When unstrained Ga2Th (I41/amd) is measured, the volume is 21.95 Å³/atom (diffraction).
Task: estimate the DFT (r2SCAN) result for tetragonal Ga2Th [No. 141] (+1.6% (001) biaxial strain).
Answer: volume 23 Å^3/atom

Q: What does PET-MAD-S 1.6 (machine-learned potential) give for monoclinic VTi3B4 [No. 6]?
A: The volume is 10 Å^3/atom.

Task: estimate the DFT-PBE result for orthorhombic ScYbSi2 [No. 38].
Answer: VRH shear modulus G 50.83 GPa, E_VRH 124.2 GPa, ν_VRH 0.222, longitudinal sound speed in the polycrystalline material 5.061 km s⁻¹, polycrystalline transverse sound velocity 3.026 km s⁻¹ and elastic Debye temperature θD 364.2 K

Q: What does DFT-PBE give for BaSrHf2O6 [Pmm2] (+2% biaxial strain in the (100) plane)?
A: The calculated bandgap is 3.7 eV.

Q: What does DFT (r2SCAN) give for orthorhombic TaBiBa2O6 [No. 38] (cell parameters taken from Pb2BiTaO6)?
A: The average electron effective mass is 1.14 m₀.

Task: estimate the DFT-PBE result for cubic Rh4ZnCaO8 [No. 216].
Answer: hole effective mass mh* harmonically averaged over directions 3.810 m₀

Task: estimate the DFT-PBE result for α-BiBO [No. 5].
Answer: average electron effective mass 0.96 m₀

Q: What does PET-OMat-S (machine-learned potential) give for monoclinic NbTa2AsO10 [No. 6] (remark: without LO-TO splitting)?
A: The highest optical phonon frequency at Γ is 907 cm^-1.